Computed values

According to MACE-MPA-0 (machine-learned potential), YNaO2 in P6_3/mmc has a mean atomic volume of 15 Å3/atom. Experimentally, YNaO2 (C2/c) has a volume of 13.62 Å³/atom (diffraction).
At the LDA level, ordered GeTe0.75Se0.25 in R3m shows a mean atomic volume of 25 Å3/atom.
At the GGA-PBEsol level, Ge shows a mean atomic volume of 23 Å3/atom. In the lab, it shows a volume of 22.64 Å³/atom (298 K, diffraction).
At the MACE-MPA-0 (machine-learned potential) level, CuNaRb3I5 in Imm2 shows a mean atomic volume of 41 Å3/atom.
At the LDA level, anti-Ruddlesden-Popper Ca4Sb2O in I4/mmm shows a mean atomic volume of 24 Å3/atom. In experiments on it, the volume is 25.53 Å³/atom (diffraction).
According to GGA-PBEsol, ordered Mo0.75W0.25 in Fm-3m has a mean atomic volume of 15 Å3/atom.
According to SevenNet-l3i5 (machine-learned potential), ZnBaGe in P4/nmm has a mean atomic volume of 28 Å3/atom. In experiments on ZnBaGe (P63/mmc), the volume is 27.68 Å³/atom (diffraction).
At the GGA-PBEsol level, Hf2Lu2O7 in C2/m shows a mean atomic volume of 15 Å3/atom.